formula & space group & case & method & remark & result & measured \\
\hline
monoclinic Al2Ga2InN5 & #8 & - & HSE06@PBE & - & computed direct band gap 2.882 eV & - \\
MoSTe & P-3m1 & - & PBE+D3(BJ) & - & E_f -0.59 eV atom⁻¹ & - \\
tetragonal Sn2LaKO6 & #123 & - & PBEsol & - & CBM effective mass 0.21 m_e & - \\
Ti2SiGe & Pmmm & +1.5% biaxial strain in the (001) plane & PBEsol & - & electronic DOS in a window of about ±0.2 eV centered on the Fermi energy 0.573 states/eV per atom; mean biaxial stress (tension positive) 3.189 GPa & - \\
rhombohedral PbZnCl6 & #148 & - & PBEsol+D3 & - & CBM effective mass 0.49 m_e & - \\
spinel VMg2O4 & - & moments aligned ferromagnetically & PBE+U & - & net magnetization 0.14 Bohr magnetons per atom & - \\
orthorhombic FeTeS & #31 & sheared by +6.75% between the [001] and [100] axes & PET-OMat-S+D3(BJ) (machine-learned potential) & - & elastic strain energy 16.31 meV atom⁻¹; tangential stress 4.787 GPa & - \\
rhombohedral FeRuBi2O6 & #146 & (0001) biaxial strain, ε = -1% & PBEsol & - & electronic DOS in a window of about ±0.2 eV centered on the Fermi energy 0.675 states/eV per atom; electron spin polarization in an energy window around EF 24.41 %; max. atomic spin moment ms 3.595 Bohr magnetons; elastic strain energy 1.752 meV atom⁻¹; mean biaxial stress (tension positive) -2.205 GPa & - \\
tetragonal Ga4PBi2Sb & #121 & at p = 2 GPa & PBE & - & atomic volume 28.4 Å^3/atom & - \\
TaMoGe2Si2 & Amm2 & - & PBEsol & doubtful: it includes the strain energy of another functional's geometry & E_f -0.36 eV atom⁻¹ & - \\
Ge3Si3N8 & Pm & -2.4% biaxial strain in the (100) plane & PBE & - & first-shell Si bond distance (max.) 1.761 angstrom; perpendicular strain ε⊥ along the (100) normal 1.922 % & - \\
HfHgGa & P-6m2 & - & PBE & - & E_f -0.12 eV atom⁻¹ & - \\
orthorhombic WTiAs2 & #44 & (010) biaxial strain, ε = +1% & PBEsol & - & lowest optical phonon frequency at Γ (imaginary shown as negative) 137.4 1/cm & - \\
monoclinic NbAlO4 & #12 & -0.5% [001] uniaxial strain & PBEsol & doubtful & orientationally averaged effective hole mass (harmonic average) 2.888 m_e & - \\
rutile MgF2 & #136 & (001) biaxial strain, ε = +0.5% & PBEsol & - & lowest optical phonon frequency at Γ (imaginary shown as negative) 86.77 1/cm; orientationally averaged electronic relative permittivity εr,∞ 1.997; directionally averaged long-wavelength refractive index 1.413; extraordinary minus ordinary refractive index 0.011 & unstrained MgF2 (P42/mnm): refractive index = 1.39 (at 500 nm, wavelength approximate), size of the birefringence = 0.012 (single crystal, at 589.3 nm); unstrained MgF2 (rutile, P42/mnm): electronic permittivity = 1.91 \\
orthorhombic GeSn2ZnO4 & #44 & at p = 3 GPa & r²SCAN+rVV10 & - & computed electronic band gap 1.23 eV & - \\
tetragonal AlGaCu2Te4 & #82 & - & PBE & - & atomic volume 28.2 Å^3/atom & - \\
orthorhombic Ta5W3 & #35 & - & EAM (force field) & - & B0 230 GPa & - \\
Hg2Cd2S3Se & P3m1 & - & PET-OMAD-S (machine-learned potential) & - & E_f -0.40 eV atom⁻¹ & - \\
wurtzite InN & P63mc & +1.5% biaxial strain in the (0001) plane & HSE06 & - & computed electronic band gap 0.62 eV & unstrained InN (P63mc): band gap = 0.7 eV (300 K, direct) \\
trigonal Ge3Sn & #164 & - & LDA & - & E_f 0.05 eV atom⁻¹ & - \\
cubic PbCa3Se & #221 & at p = 1 GPa & PET-OMAD-S (machine-learned potential) & - & polycrystalline shear modulus in the Voigt-Reuss-Hill approximation 23.69 GPa; Hill-averaged Young's modulus 58.93 GPa; elastic constant C11 97.00 GPa; elastic constant C12 9.00 GPa; elastic constant C44 15.24 GPa; νH 0.244 & - \\
zinc-blende GaAs & - & - & GFN1-xTB (tight binding) & - & polycrystalline shear modulus in the Voigt-Reuss-Hill approximation 29.52 GPa; Hill-averaged Young's modulus 75.23 GPa; elastic constant C11 83.73 GPa; elastic constant C12 41.52 GPa; elastic constant C44 36.95 GPa; νH 0.275 & shear modulus = 46.6 GPa, Young's modulus = 119 GPa (single crystal), C11 = 118.8 GPa (single crystal, 300 K), C12 = 53.7 GPa (at room temperature, on a single crystal), C44 = 59.9 GPa (zincblende, 300 K), Poisson's ratio = 0.244 (isotropic average of measured elastic constants) \\
hexagonal WO3 & #191 & - & PBE & - & polycrystalline shear modulus in the Voigt-Reuss-Hill approximation 113.5 GPa; Hill-averaged Young's modulus 280.6 GPa; total-energy difference E − E_P4/ncc 33.41 meV atom⁻¹; νH 0.236; longitudinal wave velocity of the polycrystalline aggregate 7.226 km/s & - \\